HSE predicts that orthorhombic PdSr2O4 in Pbam has a volume of 14 Å³/atom.

optB88-vdW gives Kr_i^× in trigonal Ru2PbO6 in P-31m (relative to the pure elements, supercell of 27 atoms) (remark: doubtful: it includes the strain energy of another functional's geometry) a formation energy of 4.8 eV.

r²SCAN gives Co5Al3 in Cmmm (remark: doubtful: it includes the strain energy of another functional's geometry) a formation energy of -0.4 eV/atom.

GGA-PBEsol predicts that Zr_Sc in a sheet of ScOBr (1 in every 8 substituted) (remark: doubtful) has a work function of 3.7 eV.

HSE predicts that a neutral B vacancy (site 1 of 3) in ScNbB3 in Cmcm (50-atom cell, from the pure elements) (remark: doubtful: it includes the strain energy of another functional's geometry) has a formation energy of 3.5 eV.

r²SCAN predicts that tetragonal GaFe4Ti5 in P4/mmm has a density of states within about 0.4 eV of the Fermi level of 0.596 states/eV per atom.

Experimentally, Al3Y5C4 (P4/mbm) has a = 10.844, c = 3.523 Å (single crystal, single-crystal diffraction). r²SCAN gives tetragonal Al3Y5C4 in P4/mbm a lattice constant a of 10.90 Å and a lattice constant c of 3.517 Å.

r²SCAN gives As_O (site 1 of 3) in monoclinic LaB3O6 in C2/c (1 in every 36 substituted) a net spin moment of the cell of 1 μB and a largest spin moment on one atom of 0.279 μB.

HSEsol gives ZrTiGeSi3 in C2221 a density of states within about 0.4 eV of the Fermi level of 0.301 states/eV per atom.

r²SCAN gives monoclinic KI2 in C2/m a volume of 50 Å³/atom.

GGA-PBEsol predicts that Mo_La in orthorhombic TaLaO4 in Cmc21 (1 in every 4 substituted) has a net spin moment of the cell of 3 μB.

WC gives the (11-20) surface of MgCdHg2Te4 in R3m (9.2 Å film) (remark: doubtful: it includes the strain energy of another functional's geometry) a surface energy of 0.3 J/m2.